{"compound": "Na2BeGeSe4", "space_group": "I-4", "system": "Bi dopant on a Ge site, 1/4 substitution", "method": "r²SCAN", "calculated widest band gap in the vicinity of the Fermi level [eV]": 1.200, "calculated occupied-unoccupied gap [eV]": 0.213}
{"compound": "ScGaAlN3", "space_group": "Cmc21", "method": "r²SCAN", "calculated widest band gap in the vicinity of the Fermi level [eV]": 3.355, "calculated occupied-unoccupied gap [eV]": 3.355}
{"compound": "cubic InN", "system": "Ni dopant on an In site, doped with 12.5% nickel", "experimental value": "undoped InN (zincblende, F-43m): band gap 0.61 eV (direct)", "method": "HSE06", "calculated widest band gap in the vicinity of the Fermi level [eV]": 0.839, "calculated occupied-unoccupied gap [eV]": 0.839, "total spin magnetic moment of the cell [Bohr magnetons]": 3, "largest atomic spin magnetic moment [Bohr magnetons]": 1.939}
{"compound": "Sr3Ta2O8", "space_group": "R-3m", "system": "neutral Sr vacancy defect (4-fold site), 52-atom simulation cell", "method": "GGA-PBEsol", "calculated widest band gap in the vicinity of the Fermi level [eV]": 4.200}
{"compound": "YScInN3", "space_group": "Pmmn", "system": "Sn dopant on an In site, 1/8 substitution", "method": "LDA", "calculated widest band gap in the vicinity of the Fermi level [eV]": 1.045, "calculated occupied-unoccupied gap [eV]": 0.000}
{"compound": "SnGe6STe6", "space_group": "Cm", "method": "LDA", "calculated widest band gap in the vicinity of the Fermi level [eV]": 0.397, "calculated occupied-unoccupied gap [eV]": 0.397}
{"compound": "Li2TaNbO6", "space_group": "P4mm", "system": "Mo substituting for Nb, 1 in 4", "method": "r²SCAN", "calculated widest band gap in the vicinity of the Fermi level [eV]": 1.539, "calculated occupied-unoccupied gap [eV]": 0.601}
{"compound": "ZnO2", "space_group": "Pa-3", "system": "Zr dopant on a Zn site, 1/16 substitution", "experimental value": "ZnO2 (Pa-3): band gap 4.5 eV (nanostructure, optical measurement)", "method": "MS-PBEl", "calculated widest band gap in the vicinity of the Fermi level [eV]": 0.829, "calculated occupied-unoccupied gap [eV]": 0.349}
{"compound": "CsNa2YBr6", "space_group": "R3", "system": "neutral Br-on-Na antisite (site 2 of 2), 30-atom simulation cell", "method": "DSH", "calculated widest band gap in the vicinity of the Fermi level [eV]": 4.503, "calculated occupied-unoccupied gap [eV]": 4.503}
{"compound": "chalcopyrite MgGeAs2", "system": "B dopant on a Ge site, 1/8 substitution", "method": "HSE06", "calculated widest band gap in the vicinity of the Fermi level [eV]": 1.559, "calculated occupied-unoccupied gap [eV]": 0.000}
{"compound": "InGa4AlP6", "space_group": "Pmm2", "system": "Sn dopant on a Ga site (site 2 of 4), 1/8 substitution", "method": "HSE06", "calculated widest band gap in the vicinity of the Fermi level [eV]": 1.856, "calculated occupied-unoccupied gap [eV]": 0.000}
{"compound": "Na2SnF6", "space_group": "P4_2/mnm", "method": "HSE06", "calculated widest band gap in the vicinity of the Fermi level [eV]": 7.580, "calculated occupied-unoccupied gap [eV]": 7.580}
{"compound": "theta-Al2O3", "experimental value": "band gap 7.4 eV (θ)", "method": "GGA-PBEsol", "calculated widest band gap in the vicinity of the Fermi level [eV]": 4.528, "calculated occupied-unoccupied gap [eV]": 4.528}
{"compound": "Ga6P3As2Sb", "space_group": "Cm", "method": "TASK", "calculated widest band gap in the vicinity of the Fermi level [eV]": 1.231, "calculated occupied-unoccupied gap [eV]": 1.231}
{"compound": "wolframite-type ScTaO4", "space_group": "P2/c", "system": "vanadium dopant on a Sc site, 1/4 substitution", "method": "B3PW91", "calculated widest band gap in the vicinity of the Fermi level [eV]": 3.250, "calculated occupied-unoccupied gap [eV]": 3.250, "total spin magnetic moment of the cell [Bohr magnetons]": 2, "largest atomic spin magnetic moment [Bohr magnetons]": 1.846}
{"compound": "Cd3Zn4Te7", "space_group": "R3m", "system": "Ag dopant on a Cd site (site 2 of 3), 1/9 substitution", "method": "HSE06", "remark": "doubtful", "calculated widest band gap in the vicinity of the Fermi level [eV]": 1.435, "total spin magnetic moment of the cell [Bohr magnetons]": 0.000, "largest atomic spin magnetic moment [Bohr magnetons]": 0.000}
{"compound": "GaBP2", "space_group": "P-4m2", "system": "Si dopant on a B site, doped with 12.5% silicon", "method": "MGGAC", "calculated widest band gap in the vicinity of the Fermi level [eV]": 1.338, "calculated occupied-unoccupied gap [eV]": 0.000}
{"compound": "CsScS2", "space_group": "R-3m", "system": "neutral S vacancy, 28-atom cell", "method": "HSE06", "remark": "doubtful: the moment doesn't fit the electron count, so bands are partly filled on this k-mesh", "calculated widest band gap in the vicinity of the Fermi level [eV]": 2.093, "calculated occupied-unoccupied gap [eV]": 0.000, "total spin magnetic moment of the cell [Bohr magnetons]": 1.25, "largest atomic spin magnetic moment [Bohr magnetons]": 0.093}
{"compound": "Zn2SnGeP4", "space_group": "I-4", "system": "Cu dopant on a Zn site (site 2 of 2), doped with 10% copper", "method": "HSE06", "calculated widest band gap in the vicinity of the Fermi level [eV]": 1.675, "calculated occupied-unoccupied gap [eV]": 0.000}
{"compound": "SrBiFeTiO6", "space_group": "R3", "system": "Se dopant on an O site (next to 1 Fe and 1 Ti), 1/24 substitution", "method": "HSE06", "remark": "not the ground state", "calculated widest band gap in the vicinity of the Fermi level [eV]": 2.562, "calculated occupied-unoccupied gap [eV]": 2.562, "total spin magnetic moment of the cell [Bohr magnetons]": 20, "largest atomic spin magnetic moment [Bohr magnetons]": 4.034}
{"compound": "TiSi4C5", "space_group": "I-4", "system": "neutral Si-on-C antisite (next to 4 Si), 40-atom cell", "method": "HSE06", "calculated widest band gap in the vicinity of the Fermi level [eV]": 1.771, "calculated occupied-unoccupied gap [eV]": 1.771}
{"compound": "Rb2HgSnTe4", "space_group": "I-42m", "system": "Cs dopant on a Rb site, 1/8 substitution", "method": "PBE0", "calculated widest band gap in the vicinity of the Fermi level [eV]": 2.136, "calculated occupied-unoccupied gap [eV]": 2.136}
{"compound": "Sc4In2AlN7", "space_group": "Imm2", "method": "HSE06", "calculated widest band gap in the vicinity of the Fermi level [eV]": 2.412, "calculated occupied-unoccupied gap [eV]": 2.412}
{"compound": "Cd2Zn3SSe4", "space_group": "R3m", "method": "HSE12s", "calculated widest band gap in the vicinity of the Fermi level [eV]": 1.993, "calculated occupied-unoccupied gap [eV]": 1.993}
{"compound": "Hf3ZrO8", "space_group": "Pm", "method": "r2SCAN+rVV10", "calculated widest band gap in the vicinity of the Fermi level [eV]": 3.764, "calculated occupied-unoccupied gap [eV]": 3.764}
{"compound": "SnGeO4", "space_group": "Cmmm", "method": "HSE06", "calculated widest band gap in the vicinity of the Fermi level [eV]": 2.971, "calculated occupied-unoccupied gap [eV]": 2.971}
{"compound": "Hg2TeBr3", "space_group": "P21/c", "system": "neutral Li interstitial, 24-atom cell", "experimental value": "undoped Hg2TeBr3 (P21/c): band gap 2.03 eV (optical absorption edge)", "method": "PBE0", "remark": "doubtful", "calculated widest band gap in the vicinity of the Fermi level [eV]": 1.631}
{"compound": "MnSe", "space_group": "Amm2", "system": "Sb dopant on a Se site (5-fold site), 1/12 substitution", "experimental value": "undoped MnSe (NaCl type, Fm-3m): band gap 2.5 eV", "method": "LDA", "remark": "doubtful: the moment doesn't fit the electron count, so bands are partly filled on this k-mesh", "calculated widest band gap in the vicinity of the Fermi level [eV]": 0.308, "calculated occupied-unoccupied gap [eV]": 0.000}
{"compound": "Ba4PI5", "space_group": "P-1", "system": "Se dopant on an I site (site 3 of 3), 1/15 substitution", "method": "r2SCAN+D3(BJ)", "calculated widest band gap in the vicinity of the Fermi level [eV]": 1.375, "calculated occupied-unoccupied gap [eV]": 0.622}
{"compound": "SnGe3S2Se2", "space_group": "R3m", "method": "HISS", "calculated widest band gap in the vicinity of the Fermi level [eV]": 0.352, "calculated occupied-unoccupied gap [eV]": 0.352}
{"compound": "Zn2TiO4", "space_group": "P4322", "experimental value": "Zn2TiO4 (cubic inverse spinel, Fd-3m): optical gap 3.44 eV (direct Tauc plot, phase assigned within multiphase powder, diffuse reflectance Tauc plot)", "method": "HSE06", "calculated widest band gap in the vicinity of the Fermi level [eV]": 4.165, "calculated occupied-unoccupied gap [eV]": 4.165}
{"compound": "LiCrBr4", "system": "2D form", "method": "GGA-PBEsol", "calculated widest band gap in the vicinity of the Fermi level [eV]": 0.833, "calculated occupied-unoccupied gap [eV]": 0.833}